First-principles data

Formula	Theory	Aggregate shear modulus [GPa]	Young's modulus (isotropic average) [GPa]	Isotropic Poisson ratio ν	C11 [GPa]	C12 [GPa]	C13 [GPa]	experiment
melilite-type dicalcium magnesium disilicate	PBE	31.9	85.0	0.333	137	85.1	45.1	C11 175 GPa (295 K, piezoelectric resonance), C13 66 GPa (295 K, piezoelectric resonance)